DFT results

Formula & Symmetry & Case & measured & Functional & Remark & Result \\
\hline
WC-type molybdenum monophosphide & - & biaxial ε$_∥$ = +3%, (10$\bar{1}$0) plane & unstrained MoP (P-6m2): highest zone-centre phonon = 409 cm⁻¹ (single crystal, Raman at room temperature) & PET-OMat-S (machine-learned potential) & without LO-TO splitting & highest Γ-point phonon frequency 375 cm⁻¹ \\
cubic Al$_2$RuLi & #225 & - & - & DFT-LDA & - & c$_{44}$ 110.2 GPa; ν$_{VRH}$ 0.292; longitudinal acoustic velocity (polycrystalline average) 6.645 km s⁻¹; S-wave velocity of the polycrystalline material 3.601 km s⁻¹; Debye temperature from elastic constants 508.9 K \\
TaNi3 & I4/mmm & on the lattice of TaGa3 & - & DFT (PBEsol) & - & (ρλ)_avg over directions 15.01 10⁻¹⁶ Ω m²; bulk resistivity × MFP, basal plane 12.16 10⁻¹⁶ Ω m²; out-of-plane (c-axis) ρλ product 28.27 10⁻¹⁶ Ω m² \\
rhombohedral Ti$_2$CO & #166 & with the lattice vectors of Ti$_2$CN & - & DFT (PBEsol) & - & ab-plane electron-phonon resistivity at 300 K 10.19 micro-ohm cm; phonon contribution to the c-axis resistivity at 300 K 25.70 micro-ohm cm; total EPC strength λ 0.402; electronic MFP λ$_e$ (T = 300 K) 6.908 nm \\
chalcopyrite copper aluminium ditelluride & - & - & - & DFT (PBEsol) & - & average volume per atom 27 Å^3/atom \\
rhombohedral AlBAs$_2$ & #160 & - & - & PBE+D3 & - & hole effective mass m$_h$* harmonically averaged over directions 0.215 mₑ \\
tetragonal AlGa$_2$PAs$_2$ & #119 & - & - & DFT (PBEsol) & - & average volume per atom 22 Å^3/atom \\
cubic RuTi & #221 & with the lattice vectors of ZrRu & - & WC & - & DOS near E$_F$ (about ±0.2 eV) 0.287 states/eV per atom; Fermi-surface average of v$_F$ 5.164 10⁵ m/s \\
CaGe & Cmcm & - & - & DFT (PBEsol) & - & computed VBM–CBM gap 0.0 eV \\
tetragonal ordered In$_{0.25}$Ga$_{0.75}$Sb & #115 & - & - & LAK & - & average volume per atom 32 Å^3/atom \\
hexagonal NbNaS$_2$ & #194 & uniaxial strain ∥ [0001]: -1.5%, transverse dimensions constant & - & DFT (PBEsol) & - & average nearest-neighbor distance 2.551 Å; distance from sulfur to the closest atom in its first coordination shell 2.481 Å; longest S–neighbour distance in the first coordination sphere 2.481 Å \\
hexagonal Ag$_3$Ni & #187 & - & - & revPBE & doubtful & net magnetic moment μ 0.0 μ_B/atom \\
rock-salt barium monoselenide & #225 & biaxial ε$_∥$ = +2%, (001) plane & unstrained BaSe (Fm-3m): band gap = 3.58 eV & GW (G0W0@PBE) & - & computed VBM–CBM gap 3.1 eV \\
rhombohedral silver bismuth sulphide & #166 & - & AgBiS2 (P-3m1): volume = 22.79 Å³/atom (diffraction) & DFT-LDA & - & average volume per atom 21 Å^3/atom \\
wurtzite aluminium nitride & #186 & biaxial ε$_∥$ = -2.25%, (0001) plane & - & PW91 & - & CBM effective mass 0.32 mₑ \\
B2 ScAg & Pm-3m & at 7.5 GPa & ScAg (Pm-3m) at ambient pressure: volume = 19.86 Å³/atom (diffraction) & revPBE & - & average volume per atom 19 Å^3/atom \\
tr3-calcium disilicide & - & - & - & optB88-vdW & - & bulk resistivity × MFP, basal plane 60.14 10⁻¹⁶ Ω m²; out-of-plane (c-axis) ρλ product 40.36 10⁻¹⁶ Ω m² \\
cubic strontium monosulfide & #225 & with the lattice vectors of BaS & - & DFT (PBEsol) & - & average nearest-neighbor distance 3.176 Å; average distance from the Sr site to its 6 nearest neighbors 3.176 Å \\
hexagonal CuCaN & #194 & - & - & DFT-LDA & - & ΔE$_f$ -0.6 eV atom⁻¹ \\
zinc-blende InP & F-43m & +1.5% biaxial strain in the (111) plane & unstrained InP (F-43m): volume = 25.27 Å³/atom (diffraction) & Vashishta (force field) & - & average volume per atom 26 Å^3/atom \\
normal spinel magnesium aluminium oxide & - & ε_[001] = -2%, uniaxial & - & LAK & - & CBM effective mass 0.39 mₑ \\
L12 InAg$_3$ & - & - & - & DFT (r2SCAN) & - & DOS near E$_F$ (about ±0.2 eV) 0.283 states/eV per atom; Fermi-surface average of v$_F$ 12.99 10⁵ m/s; ħω_p (directional average) 8.565 eV; (ρλ)_avg over directions 9.162 10⁻¹⁶ Ω m² \\
rock-salt barium monotelluride & #225 & ε_[001] = +0.75%, uniaxial & - & DFT (r2SCAN) & - & energy relative to the unstrained structure 0.429 meV per atom; uniaxial stress (tension positive) 0.511 GPa \\
zinc-blende ZnSe & - & (001)-plane biaxial strain: +2.4%, cell clamped out of plane & ZnSe (F-43m): band gap = 2.7 eV (p-type) & TASK & - & computed VBM–CBM gap 2.7 eV \\
hexagonal lanthanum oxysulphide & - & biaxial ε$_∥$ = +1.5%, (0001) plane & - & HSE06@PBE & - & computed VBM–CBM gap 4.5 eV \\
cubic zirconium(III) nitride & - & biaxial ε$_∥$ = -1%, (001) plane & unstrained ZrN (Fm-3m): resistivity = 20 μΩ cm (ceramic) & DFT (r2SCAN) & - & electrical resistivity at 300 K 14 micro-ohm cm \\
hexagonal RuNb$_2$C & #194 & - & - & DFT (PBE) & doubtful: it includes the strain energy of another functional's geometry & ΔE$_f$ -0.4 eV atom⁻¹ \\
cubic ZnIr$_2$Zr & #225 & - & - & DFT (PBEsol) & - & bulk modulus B$_0$ 226 GPa \\
WCu2Pt & P4/mmm & - & - & DFT (PBEsol) & - & softest optical mode frequency at q = 0 (negative if unstable) 63.67 cm⁻¹ \\
oldhamite (calcium monosulfide) & - & - & smallest direct gap = 5.3 eV & hybrid DFT (HSE06) & - & computed direct band gap 4.478 eV \\
rhombohedral zinc germanium dinitride & #166 & - & - & DFT-LDA & - & c$_{13}$ 104.4 GPa; c$_{33}$ 448.4 GPa; c$_{44}$ 62.81 GPa; ν$_{VRH}$ 0.293; longitudinal acoustic velocity (polycrystalline average) 7.138 km s⁻¹; S-wave velocity of the polycrystalline material 3.863 km s⁻¹ \\
tetragonal ZnPb$_2$Se$_2$Te & #139 & - & - & DFT-LDA & - & average volume per atom 25 Å^3/atom \\